Relaxed structures from a DFT study of Ge on Zr's site in ZrSiO4 (I41/amd)

They can include metastable forms and reference structures, such as a clean host or a free molecule. Learned potentials proposed many of the starting structures, and made any amorphous part.

A periodic cell (GeO168Si42Zr41, charge -1, atomic moments summing to 0.9 μB), relaxed in r2SCAN with forces of up to 0.20 eV/Å left:
252
Lattice="-13.2452 0 5.988 -6.6226 -13.2452 0 3.3113 3.3113 14.9701" pbc="T T T"
O -4.543 -8.277 0.358
Si -3.31 -4.965 0.749
O -6.623 -10.358 1.137
O -6.623 -12.794 1.187
O -9.933 -12.812 1.82
O -3.303 -6.178 1.828
O -3.312 -3.744 1.821
Si -6.623 -11.551 2.239
Si -6.623 -5.006 2.239
Zr -3.311 -1.655 2.243
O -7.884 -8.279 2.749
O -5.367 -8.278 2.749
O -5.402 -1.661 2.671
O -1.22 -1.65 2.672
O -12.029 -11.598 3.32
O -7.842 -11.566 3.319
O -7.841 -4.99 3.319
O -5.404 -4.991 3.319
Zr -9.932 -11.582 3.739
Zr -9.932 -4.974 3.741
Zr -3.313 -4.973 3.741
Si -6.623 -1.662 3.742
Si -6.625 -8.278 3.751
O -9.958 -9.504 4.183
O -9.959 -7.053 4.183
O -3.293 -7.052 4.183
O -9.933 -2.878 4.168
O -3.311 -2.875 4.167
O -3.311 -0.435 4.167
O -13.245 -9.497 4.813
O -6.625 -9.497 4.84
O -13.245 -7.056 4.813
O -6.626 -7.06 4.84
O -6.622 -2.88 4.815
O -6.624 -0.44 4.814
O 0 -0.43 4.816
Zr -13.247 -11.587 5.238
Zr -6.624 -11.577 5.234
Si -9.949 -8.278 5.246
Zr -13.246 -4.962 5.241
Zr -6.623 -4.979 5.234
Si -9.933 -1.657 5.238
Si -3.311 -1.655 5.238
O -17.769 -11.598 5.658
O -15.334 -11.59 5.665
O -11.156 -11.595 5.665
O -8.716 -11.591 5.666
O -11.155 -4.959 5.668
O -8.715 -4.964 5.667
O -4.53 -4.964 5.666
O -2.087 -4.961 5.667
O -15.353 -8.278 6.299
O -11.167 -8.277 6.322
O -8.727 -8.278 6.318
O -4.528 -8.279 6.319
O -11.152 -1.654 6.312
O -8.713 -1.657 6.311
O -4.53 -1.656 6.311
O -2.091 -1.655 6.311
Si -16.556 -11.59 6.736
Si -9.936 -11.59 6.736
Zr -13.267 -8.274 6.735
Zr -6.629 -8.278 6.729
Si -9.934 -4.965 6.739
Si -3.309 -4.966 6.736
Zr -6.623 -1.656 6.735
Zr -13.246 -1.634 6.735
O -13.249 -10.37 7.161
O -6.625 -10.372 7.168
O -13.247 -6.179 7.162
O -6.625 -6.185 7.167
O -13.244 -3.737 7.162
O -6.624 -3.746 7.16
O -6.624 0.435 7.161
O 0.001 0.436 7.162
O -16.549 -10.377 7.814
O -9.936 -10.372 7.811
O -9.935 -6.184 7.812
O -3.309 -6.184 7.809
O -9.932 -3.745 7.812
O -3.309 -3.747 7.809
O -9.934 0.433 7.808
O -3.312 0.436 7.807
Si -13.248 -11.589 8.232
Zr -16.602 -8.278 8.23
Zr -9.945 -8.277 8.23
Zr -3.312 -8.279 8.233
Si -13.244 -4.958 8.233
Si -6.624 -4.964 8.234
Zr -9.935 -1.653 8.233
Zr -3.31 -1.655 8.236
Si -0.001 1.653 8.237
O -14.475 -8.277 8.651
O -12.035 -8.277 8.661
O -7.847 -8.277 8.658
O -5.408 -8.279 8.657
O -7.843 -1.656 8.658
O -5.403 -1.655 8.656
O -1.217 -1.655 8.656
O -12.024 -1.65 8.66
O -18.65 -11.567 9.307
O -14.464 -11.593 9.308
O -12.027 -11.588 9.305
O -14.461 -4.958 9.309
O -12.024 -4.962 9.307
O -7.841 -4.964 9.309
O -5.402 -4.964 9.301
O -1.222 1.652 9.308
O 1.219 1.653 9.308
Zr -16.56 -11.582 9.728
Si -13.261 -8.277 9.726
Si -6.628 -8.279 9.73
Zr -9.932 -4.967 9.733
Zr -3.306 -4.967 9.738
Si -6.623 -1.654 9.729
Si 0.003 -1.655 9.729
Si -13.245 -1.648 9.73
Zr -3.313 1.654 9.732
O -3.311 -7.064 10.149
O -3.31 -2.87 10.149
O -3.312 -0.433 10.148
O -16.54 -9.504 10.171
O -9.937 -9.499 10.155
O -9.936 -7.06 10.156
O -9.932 -2.874 10.156
O -9.933 -0.434 10.156
O -13.252 -9.496 10.802
O -6.63 -9.501 10.8
O -13.252 -7.058 10.802
O -6.627 -7.059 10.801
O -13.243 -2.87 10.802
O -6.625 -2.874 10.801
O -6.625 -0.435 10.8
O 0.005 -0.435 10.8
Si -16.553 -8.278 11.232
Si -9.934 -8.28 11.228
Si -3.311 -8.284 11.224
Zr -13.242 -4.965 11.226
Zr -6.609 -4.967 11.234
Si -9.931 -1.654 11.228
Si -3.31 -1.651 11.225
Zr -6.623 1.656 11.227
Zr -0.001 1.655 11.231
O -4.526 -4.966 11.628
O -2.089 -4.966 11.626
O -17.777 -11.595 11.655
O -15.336 -11.595 11.654
O -11.148 -4.967 11.654
O -8.709 -4.968 11.653
O -4.531 1.65 11.654
O -2.094 1.649 11.653
O 2.092 1.662 11.654
O -15.335 -8.278 12.309
O -11.154 -8.281 12.3
O -8.714 -8.281 12.299
O -4.538 -8.297 12.284
O -11.151 -1.654 12.3
O -8.712 -1.656 12.3
O -4.536 -1.639 12.286
O -2.084 -1.638 12.286
Zr -13.246 -8.278 12.723
Zr -6.617 -8.276 12.727
Si -9.927 -4.97 12.727
Si -3.307 -4.968 12.714
Zr -13.243 -1.653 12.724
Zr -6.615 -1.659 12.728
Zr -0.004 -1.66 12.727
Si -3.312 1.642 12.73
Si -9.934 1.653 12.725
O -6.628 -10.371 13.148
O -13.237 -6.185 13.147
O -6.599 -6.186 13.148
O -13.236 -3.746 13.147
O -6.6 -3.748 13.148
O -6.627 0.437 13.146
O 0.004 0.436 13.148
O -13.244 -10.37 13.15
O -3.309 -6.225 13.718
O -3.309 -3.712 13.721
O -16.558 -10.373 13.797
O -9.935 -10.377 13.796
O -9.929 -6.191 13.797
O -9.929 -3.748 13.797
O -9.934 0.433 13.798
O -3.312 0.426 13.804
Zr -9.931 -8.285 14.223
Zr -3.312 -8.234 14.226
Si -13.232 -4.965 14.22
Si -6.585 -4.967 14.229
Zr -9.93 -1.66 14.225
Zr -3.31 -1.7 14.226
Si -6.623 1.654 14.221
Si 0 1.655 14.221
O -14.463 -8.278 14.646
O -12.025 -8.28 14.644
O -7.845 -8.279 14.647
O -5.411 -8.286 14.64
O -12.023 -1.654 14.644
O -7.844 -1.657 14.648
O -5.41 -1.649 14.641
O -1.212 -1.649 14.641
O -14.456 -4.965 15.286
O -12.016 -4.967 15.295
O -7.827 -4.968 15.281
O -5.391 -4.966 15.329
O -7.844 1.654 15.293
O -5.404 1.652 15.294
O -1.22 1.654 15.293
O 1.219 1.658 15.293
Si -13.243 -8.28 15.718
Si -6.624 -8.279 15.719
Zr -9.914 -4.971 15.723
Ge -3.312 -4.963 15.714
Si -6.623 -1.655 15.72
Zr -3.311 1.634 15.718
Zr -9.934 1.656 15.721
O -16.557 -9.502 16.135
O -9.935 -9.508 16.143
O -9.933 -7.066 16.143
O -9.932 -2.875 16.144
O -3.312 -2.888 16.108
O -9.934 -0.435 16.145
O -3.31 -0.452 16.157
O -13.24 -9.501 16.789
O -13.24 -7.06 16.789
O -6.632 -7.066 16.797
O -13.24 -2.874 16.788
O -6.63 -2.868 16.798
O -6.622 -0.433 16.79
Si -9.935 -8.287 17.214
Zr -13.247 -4.967 17.221
Zr -6.582 -4.967 17.213
Si -9.934 -1.655 17.218
Zr -6.623 1.654 17.216
O -11.152 -4.968 17.64
O -8.71 -4.967 17.634
O -4.531 1.649 17.64
O -8.715 1.661 17.643
O -15.33 -8.297 18.273
O -11.155 -8.281 18.287
O -11.155 -1.655 18.288
O -8.716 -1.65 18.292
Zr -13.251 -8.275 18.715
Si -9.928 -4.965 18.709
Si -9.934 1.668 18.719
O -13.266 -6.186 19.137
O -13.266 -3.748 19.136
O -6.618 2.872 19.135
O -9.935 0.443 19.786
O -9.933 2.884 19.793
Si -13.282 -4.967 20.215
O -12.022 -1.655 20.636

A periodic cell (GeO64Si16Zr15, charge +2), relaxed in HSE06 with forces of up to 0.11 eV/Å left:
96
Lattice="6.6226 -6.6226 5.988 6.6226 6.6226 5.988 -6.6226 -6.6226 5.988" pbc="T T T"
O -1.2 -1.668 2.667
O 1.23 -1.65 2.686
Si 0.004 -1.657 3.749
Zr 3.31 1.639 3.752
O 3.415 -2.858 4.177
O 3.391 -0.442 4.197
O -0.01 -0.457 4.841
O -0.005 -2.853 4.854
Zr -0.003 -4.965 5.246
Si 3.472 -1.658 5.264
O 4.529 -4.958 5.647
O -4.54 -4.926 5.674
O -2.104 -4.933 5.672
O 2.095 -4.909 5.651
O 2.112 1.636 5.662
O 4.552 1.624 5.659
O 2.231 -1.666 6.337
O 4.734 -1.631 6.345
Si 3.317 -4.939 6.725
Zr 0.134 -1.666 6.71
Si 3.334 1.635 6.74
Si -3.322 -4.937 6.753
Zr 6.654 4.993 6.776
O 0.038 -6.168 7.145
O 6.627 2.772 7.14
O 6.626 -6.06 7.156
O -0.019 -3.727 7.175
O 6.6 -3.539 7.169
Ge 6.4 -1.655 7.187
O 6.532 0.276 7.158
O -3.313 -6.167 7.829
O 3.315 -6.159 7.792
O 3.346 -3.718 7.811
O 3.341 0.413 7.818
O 3.348 2.855 7.812
O -3.344 -3.731 7.854
Zr 3.332 -8.276 8.182
Si 0.015 -4.966 8.233
Si 6.626 -4.836 8.226
Si 6.599 1.554 8.229
Zr -3.284 -8.268 8.251
Zr 3.285 -1.645 8.302
O 1.24 -8.397 8.547
O -1.166 -1.658 8.617
O 7.809 -1.642 8.565
O -1.177 -8.15 8.67
O 1.237 -1.667 8.653
O 5.418 -1.653 8.758
O -1.179 -5.032 9.343
O 1.229 -4.926 9.312
O 5.417 -4.886 9.313
O 7.838 -4.905 9.311
O 5.398 1.613 9.323
O 7.821 1.605 9.3
Si 0.06 -8.478 9.634
Zr 3.326 -4.935 9.715
Si 0.023 -1.663 9.737
Zr 3.29 1.658 9.741
Zr 9.935 1.671 9.73
Si 6.699 -1.653 9.793
O 3.14 -9.473 10.126
O 3.243 -7.03 10.064
O 3.304 -2.855 10.176
O 9.991 -2.87 10.185
O 3.304 -0.436 10.177
O 9.958 -0.444 10.179
O -0.101 -9.71 10.573
O 0.511 -7.242 10.761
O 0.011 -2.879 10.817
O 6.701 -2.868 10.837
O 0.02 -0.476 10.833
O 6.691 -0.437 10.83
Si 3.034 -8.215 11.109
Zr -0.013 -11.62 11.184
Zr 6.622 -4.971 11.235
Zr 0.02 -4.903 11.218
Si 9.981 -1.653 11.259
Si 3.318 -1.646 11.261
O 4.518 -5.001 11.65
O 1.335 -7.93 11.726
O 2.086 -4.984 11.661
O 2.104 -1.653 12.338
O 4.546 -1.65 12.321
O 8.756 -1.652 12.301
O 11.198 -1.651 12.322
O 3.986 -8.27 12.368
Si 3.307 -4.983 12.74
Zr 6.645 -1.654 12.724
O 6.64 -6.234 13.111
O 6.584 -3.788 13.154
O 3.242 -6.197 13.825
O 3.329 -3.754 13.813
Si 6.612 -5.029 14.209
Zr 3.407 -8.268 14.36
O 5.38 -5.122 15.255
O 7.846 -5.065 15.263

A periodic cell (GeO64Si16Zr15), relaxed in HSE06 with forces of up to 0.20 eV/Å left:
96
Lattice="6.6226 -6.6226 5.988 6.6226 6.6226 5.988 -6.6226 -6.6226 5.988" pbc="T T T"
O -1.217 -1.66 2.667
O 1.217 -1.66 2.667
Si 0 -1.66 3.74
Zr 3.318 1.651 3.751
O 3.394 -2.871 4.189
O 3.396 -0.448 4.187
O 0 -2.872 4.823
O 0 -0.449 4.825
Zr 0.001 -4.974 5.244
Si 3.47 -1.659 5.276
O -4.528 -4.969 5.661
O -2.098 -4.963 5.666
O 2.098 -4.963 5.667
O 4.529 -4.969 5.66
O 2.098 1.643 5.667
O 4.529 1.649 5.66
O 2.222 -1.659 6.333
O 4.717 -1.658 6.369
Si -3.319 -4.968 6.742
Si 3.319 -4.968 6.742
Zr 0 -1.659 6.723
Si 3.318 1.649 6.742
Zr 6.622 4.965 6.737
O 6.623 -6.074 7.145
O 0 -3.736 7.141
Ge 6.623 -1.666 7.067
O 6.623 2.752 7.145
O 0 -6.166 7.164
O 6.623 -3.583 7.169
O 6.623 0.257 7.164
O -3.317 -6.184 7.824
O 3.317 -6.184 7.824
O -3.332 -3.751 7.817
O 3.333 -3.751 7.817
O 3.33 0.432 7.819
O 3.32 2.865 7.823
Zr -3.292 -8.284 8.249
Zr 3.292 -8.283 8.249
Si 0 -4.943 8.231
Si 6.623 -4.865 8.227
Zr 3.312 -1.66 8.246
Si 6.623 1.539 8.223
O -1.209 -8.287 8.628
O 1.21 -8.287 8.628
O -1.209 -1.66 8.639
O 1.209 -1.66 8.639
O 5.429 -1.661 8.683
O 7.816 -1.661 8.683
O -1.226 -4.912 9.29
O 1.226 -4.912 9.29
O 5.411 -4.916 9.311
O 7.835 -4.916 9.311
O 5.411 1.592 9.309
O 7.834 1.592 9.309
Si 0 -8.28 9.736
Zr 3.306 -4.971 9.737
Si 0 -1.658 9.737
Zr 3.305 1.655 9.737
Zr 9.939 1.654 9.738
Si 6.623 -1.661 9.793
O 3.229 -9.494 10.177
O 3.227 -7.07 10.176
O 3.311 -2.871 10.157
O 9.934 -2.872 10.157
O 3.311 -0.446 10.157
O 9.935 -0.446 10.157
O 0 -9.559 10.699
O 0 -6.984 10.671
O 0 -2.867 10.825
O 6.623 -2.875 10.847
O 0 -0.447 10.822
O 6.623 -0.445 10.847
Zr 0 -11.538 11.2
Zr -0.001 -5.022 11.195
Zr 6.622 -4.969 11.235
Si 3.303 -1.659 11.238
Si 9.943 -1.659 11.238
Si 3.153 -8.282 11.264
O 2.094 -4.973 11.647
O 4.524 -4.979 11.654
O 4.4 -8.282 12.322
O 2.088 -1.658 12.314
O 4.52 -1.658 12.311
O 8.725 -1.659 12.311
O 11.157 -1.659 12.314
O 1.906 -8.281 12.358
Si 3.304 -4.973 12.73
Zr 6.623 -1.662 12.763
O 6.623 -6.206 13.133
O 6.623 -3.777 13.149
O 3.292 -6.19 13.806
O 3.303 -3.758 13.812
Zr 3.312 -8.282 14.236
Si 6.623 -4.995 14.219
O 5.399 -5.017 15.282
O 7.846 -5.017 15.282

A periodic cell (GeO64Si16Zr15, charge -1, net moment 1 μB), relaxed in HSE06 with forces of up to 0.15 eV/Å left:
96
Lattice="6.6226 -6.6226 5.988 6.6226 6.6226 5.988 -6.6226 -6.6226 5.988" pbc="T T T"
O -1.218 -1.658 2.669
O 1.219 -1.658 2.671
Si 0 -1.657 3.742
Zr 3.317 1.66 3.743
O 3.328 -2.87 4.163
O 3.327 -0.443 4.162
O 0 -2.875 4.815
O 0 -0.439 4.813
Zr 0 -4.976 5.236
Si 3.336 -1.656 5.249
O -4.52 -4.972 5.656
O -2.093 -4.965 5.662
O 2.094 -4.965 5.661
O 4.521 -4.971 5.655
O 2.093 1.652 5.66
O 4.521 1.658 5.656
O 2.099 -1.657 6.305
O 4.531 -1.655 6.347
Si -3.311 -4.968 6.736
Si 3.312 -4.968 6.736
Zr 0 -1.653 6.74
Ge 6.623 -1.653 6.731
Si 3.311 1.654 6.735
Zr 6.624 4.966 6.734
O 0.001 -3.751 7.149
O 6.624 -3.75 7.123
O 6.623 0.437 7.124
O 0.001 -6.178 7.16
O 6.623 -6.181 7.166
O 6.623 2.865 7.167
O -3.314 -6.186 7.811
O 3.314 -6.186 7.811
O -3.308 -3.759 7.816
O 3.308 -3.759 7.817
O 3.308 0.445 7.816
O 3.314 2.872 7.81
Zr -3.305 -8.281 8.23
Zr 3.305 -8.28 8.235
Si 0.001 -4.96 8.233
Si 6.623 -4.943 8.224
Zr 3.349 -1.656 8.226
Si 6.623 1.63 8.226
O -1.217 -8.278 8.63
O 1.217 -8.278 8.629
O -1.217 -1.657 8.65
O 1.218 -1.657 8.65
O 5.368 -1.656 8.734
O 7.878 -1.656 8.734
O -1.221 -4.951 9.299
O 1.222 -4.951 9.299
O 5.409 -4.952 9.308
O 7.838 -4.952 9.309
O 5.407 1.639 9.308
O 7.839 1.639 9.309
Si 0.001 -8.279 9.719
Zr 3.309 -4.963 9.732
Si 0 -1.657 9.729
Si 6.623 -1.656 9.741
Zr 9.941 1.65 9.728
Zr 3.305 1.65 9.73
O 3.295 -9.494 10.152
O 3.296 -7.064 10.151
O 3.294 -2.877 10.16
O 9.952 -2.878 10.16
O 3.294 -0.436 10.161
O 9.952 -0.436 10.161
O 0 -9.534 10.725
O 0 -7.026 10.729
O 0 -2.873 10.809
O 6.623 -2.874 10.829
O 0 -0.44 10.81
O 6.623 -0.44 10.83
Zr 0.001 -11.554 11.231
Si 3.287 -8.279 11.235
Zr 0 -5.003 11.231
Zr 6.621 -4.962 11.228
Si 3.304 -1.657 11.227
Si 9.942 -1.657 11.227
O 2.101 -4.964 11.644
O 4.53 -4.97 11.649
O 2.093 -8.278 12.335
O 4.524 -8.28 12.293
O 2.093 -1.656 12.31
O 4.524 -1.656 12.299
O 8.723 -1.656 12.3
O 11.151 -1.657 12.311
Si 3.312 -4.968 12.724
Zr 6.622 -1.658 12.723
O 6.623 -6.185 13.137
O 6.624 -3.756 13.149
O 3.314 -6.177 13.804
O 3.308 -3.75 13.798
Zr 3.275 -8.277 14.214
Si 6.623 -4.975 14.221
O 5.401 -4.985 15.287
O 7.844 -4.986 15.287

A periodic cell (GeO64Si16Zr15, charge -2), relaxed in HSE06 with forces of up to 0.18 eV/Å left:
96
Lattice="6.6226 -6.6226 5.988 6.6226 6.6226 5.988 -6.6226 -6.6226 5.988" pbc="T T T"
O -1.224 -1.659 2.679
O 1.225 -1.658 2.68
Si 0 -1.658 3.742
Zr 3.319 1.662 3.742
O 3.301 -2.871 4.152
O 3.299 -0.442 4.152
O 0 -2.881 4.806
O 0 -0.434 4.804
Zr 0.001 -4.97 5.24
Si 3.268 -1.656 5.239
O -4.515 -4.975 5.652
O -2.091 -4.964 5.666
O 2.093 -4.964 5.666
O 4.516 -4.974 5.652
O 2.092 1.651 5.665
O 4.516 1.66 5.652
O 2.021 -1.658 6.278
O 4.411 -1.654 6.357
Si -3.312 -4.967 6.736
Si 3.313 -4.967 6.736
Zr -0.001 -1.653 6.745
Ge 6.624 -1.651 6.733
Si 3.311 1.654 6.735
Zr 6.624 4.966 6.729
O 6.625 -3.871 7.114
O 0.001 -3.755 7.146
O 6.623 0.557 7.115
O 6.623 -6.26 7.193
O 0.001 -6.177 7.168
O 6.623 2.943 7.193
O -3.315 -6.187 7.806
O 3.315 -6.187 7.806
O -3.305 -3.763 7.819
O 3.305 -3.764 7.82
O 3.305 0.45 7.819
O 3.315 2.874 7.805
Zr -3.312 -8.28 8.225
Zr 3.312 -8.28 8.23
Si 0.001 -4.957 8.239
Si 6.623 -5.013 8.233
Zr 3.361 -1.655 8.216
Si 6.623 1.698 8.235
O -1.224 -8.277 8.61
O 1.224 -8.278 8.609
O -1.22 -1.657 8.655
O 1.221 -1.657 8.655
O 5.324 -1.656 8.829
O 7.922 -1.655 8.829
O 5.408 -4.979 9.319
O 7.839 -4.98 9.319
O -1.23 -4.933 9.289
O 1.232 -4.933 9.289
O 5.405 1.665 9.318
O 7.84 1.666 9.319
Si 0 -8.279 9.698
Zr 3.308 -4.96 9.733
Si 0 -1.657 9.729
Zr 3.303 1.648 9.729
Zr 9.943 1.647 9.728
Si 6.623 -1.657 9.762
O 3.322 -9.495 10.142
O 3.323 -7.063 10.14
O 3.275 -2.886 10.17
O 9.97 -2.886 10.17
O 3.276 -0.427 10.171
O 9.971 -0.427 10.171
O 0 -9.579 10.631
O 0.001 -6.982 10.635
O 0 -2.876 10.805
O 6.624 -2.881 10.85
O 0 -0.438 10.806
O 6.623 -0.433 10.851
Zr 0 -11.541 11.242
Si 3.355 -8.279 11.227
Zr 0 -5.015 11.24
Zr 6.62 -4.969 11.233
Si 3.301 -1.657 11.222
Si 9.944 -1.657 11.222
O 2.106 -4.962 11.641
O 4.531 -4.972 11.654
O 2.212 -8.277 12.344
O 4.602 -8.281 12.266
O 2.097 -1.656 12.312
O 4.523 -1.656 12.29
O 8.724 -1.656 12.291
O 11.147 -1.657 12.313
Si 3.311 -4.968 12.724
Zr 6.622 -1.658 12.723
O 6.624 -6.181 13.135
O 6.623 -3.757 13.158
O 3.317 -6.172 13.807
O 3.307 -3.748 13.794
Zr 3.262 -8.277 14.204
Si 6.623 -4.978 14.226
O 5.393 -5.004 15.277
O 7.853 -5.004 15.278

A periodic cell (GeO64Si16Zr15, charge +1, net moment 1 μB), relaxed in HSE06 with forces of up to 0.17 eV/Å left:
96
Lattice="6.6226 -6.6226 5.988 6.6226 6.6226 5.988 -6.6226 -6.6226 5.988" pbc="T T T"
O -1.238 -1.662 2.685
O 1.194 -1.661 2.655
Si -0.013 -1.665 3.745
Zr 3.3 1.634 3.742
O 3.331 -2.869 4.168
O 3.334 -0.441 4.17
O 0.009 -2.876 4.829
O 0.004 -0.456 4.832
Zr -0.001 -4.979 5.236
Si 3.372 -1.658 5.24
O -4.521 -4.976 5.668
O -2.092 -4.955 5.662
O 2.096 -4.973 5.666
O 4.53 -4.946 5.671
O 2.088 1.652 5.664
O 4.514 1.679 5.653
O 2.179 -1.655 6.342
O 4.632 -1.659 6.313
Ge 6.521 -1.672 6.49
Si -3.306 -4.96 6.745
Si 3.315 -4.963 6.747
Zr 0.035 -1.666 6.722
Si 3.307 1.663 6.743
Zr 6.614 4.961 6.751
O 6.632 -3.631 7.114
O 6.639 0.307 7.117
O -0.011 -6.178 7.161
O 6.618 -6.106 7.153
O 0.005 -3.741 7.161
O 6.62 2.783 7.154
O -3.32 -6.18 7.823
O 3.317 -6.181 7.83
O -3.29 -3.747 7.83
O 3.319 -3.74 7.819
O 3.332 0.435 7.808
O 3.298 2.875 7.832
Zr -3.328 -8.282 8.228
Si -0.004 -4.961 8.237
Si 6.618 -4.863 8.215
Zr 3.365 -1.652 8.248
Si 6.62 1.54 8.216
Zr 3.289 -8.277 8.263
O 5.628 -1.651 8.527
O -1.163 -1.674 8.645
O -1.237 -8.284 8.65
O 1.191 -8.28 8.65
O 1.26 -1.656 8.658
O 8.07 -1.861 9.008
O -1.22 -4.962 9.318
O 1.21 -4.969 9.318
O 5.406 -4.923 9.302
O 7.83 -4.91 9.306
O 5.408 1.606 9.302
O 7.835 1.572 9.304
Si -0.024 -8.28 9.712
Zr 3.312 -4.971 9.738
Si 0.048 -1.661 9.742
Zr 3.314 1.661 9.741
Zr 9.937 1.661 9.74
Si 6.615 -1.691 9.794
O 3.367 -2.86 10.143
O 3.36 -0.449 10.141
O 3.201 -9.489 10.192
O 3.2 -7.067 10.189
O 9.886 -2.837 10.165
O 10.026 -0.414 10.17
O -0.027 -9.466 10.832
O -0.038 -7.092 10.828
O 0.012 -2.871 10.824
O 6.587 -0.455 10.827
O 0.008 -0.45 10.824
O 6.54 -2.889 10.861
Zr 0.003 -11.593 11.238
Zr 0.002 -4.973 11.236
Zr 6.615 -4.983 11.233
Si 3.317 -1.654 11.233
Si 3.142 -8.277 11.276
Si 9.933 -1.607 11.259
O 2.097 -4.95 11.647
O 4.525 -4.991 11.652
O 4.405 -8.276 12.316
O 2.085 -1.658 12.292
O 11.149 -1.673 12.324
O 4.511 -1.648 12.331
O 8.704 -1.621 12.31
O 1.89 -8.274 12.399
Si 3.307 -4.97 12.728
Zr 6.602 -1.66 12.748
O 6.62 -6.207 13.155
O 6.627 -3.767 13.156
O 3.304 -6.19 13.805
O 3.307 -3.755 13.808
Zr 3.418 -8.262 14.229
Si 6.626 -4.983 14.23
O 5.411 -4.967 15.307
O 7.839 -4.983 15.311

A periodic cell (GeO64Si16Zr15, charge +2), relaxed in DD-RSH-CAM:
96
Lattice="6.6226 -6.6226 5.988 6.6226 6.6226 5.988 -6.6226 -6.6226 5.988" pbc="T T T"
O -1.194 -1.662 2.674
O 1.219 -1.647 2.683
Si 0.005 -1.656 3.752
Zr 3.314 1.638 3.753
O 3.422 -2.852 4.177
O 3.411 -0.45 4.196
O 0.003 -0.465 4.845
O 0.007 -2.843 4.858
Zr 0.002 -4.963 5.247
Si 3.496 -1.659 5.26
O 4.528 -4.951 5.645
O -4.529 -4.921 5.675
O -2.109 -4.927 5.675
O 2.109 -4.913 5.653
O 2.127 1.629 5.662
O 4.554 1.625 5.661
O 2.267 -1.664 6.34
O 4.745 -1.634 6.345
Si 3.325 -4.935 6.725
Zr 0.201 -1.666 6.711
Si 3.341 1.631 6.74
Si -3.319 -4.937 6.756
Zr 6.65 5 6.779
O 0.034 -6.157 7.146
O 6.629 2.758 7.145
O 6.627 -6.037 7.152
O 0.005 -3.732 7.174
O 6.598 -3.525 7.19
Ge 6.398 -1.646 7.203
O 6.534 0.271 7.176
O -3.314 -6.165 7.826
O 3.326 -6.148 7.79
O 3.348 -3.722 7.813
O 3.349 0.417 7.818
O 3.347 2.844 7.81
O -3.332 -3.752 7.871
Zr -3.286 -8.268 8.246
Zr 3.325 -8.276 8.177
Si 0.02 -4.962 8.233
Si 6.627 -4.825 8.23
Si 6.6 1.549 8.235
Zr 3.297 -1.642 8.316
O 1.227 -8.384 8.534
O -1.154 -1.661 8.606
O 7.797 -1.638 8.574
O -1.178 -8.171 8.652
O 1.243 -1.663 8.663
O 5.424 -1.649 8.765
O -1.166 -5.018 9.342
O 1.224 -4.926 9.314
O 5.425 -4.885 9.317
O 7.831 -4.899 9.314
O 5.406 1.616 9.327
O 7.816 1.602 9.305
Si 0.052 -8.491 9.616
Zr 3.327 -4.942 9.715
Si 0.021 -1.659 9.732
Zr 3.294 1.66 9.739
Zr 9.942 1.668 9.727
Si 6.696 -1.65 9.8
O 3.109 -9.464 10.107
O 3.205 -7.036 10.053
O 3.304 -2.85 10.179
O 9.991 -2.863 10.192
O 9.966 -0.453 10.186
O 3.305 -0.444 10.181
O -0.087 -9.723 10.543
O 0.461 -7.262 10.746
O 0.013 -2.867 10.813
O 6.698 -2.86 10.839
O 0.015 -0.479 10.829
O 6.69 -0.44 10.835
Si 2.956 -8.214 11.088
Zr -0.011 -11.615 11.178
Zr 6.628 -4.971 11.238
Zr 0.023 -4.883 11.219
Si 9.984 -1.654 11.264
Si 3.315 -1.647 11.264
O 1.284 -7.929 11.697
O 2.09 -4.995 11.667
O 4.51 -5.006 11.651
O 2.103 -1.653 12.334
O 4.535 -1.652 12.319
O 8.765 -1.65 12.303
O 11.194 -1.653 12.326
O 3.848 -8.277 12.372
Si 3.307 -4.986 12.742
Zr 6.645 -1.651 12.72
O 6.652 -6.235 13.11
O 6.594 -3.803 13.149
O 3.254 -6.183 13.839
O 3.327 -3.758 13.808
Si 6.62 -5.036 14.204
Zr 3.408 -8.271 14.367
O 5.396 -5.126 15.251
O 7.844 -5.081 15.26
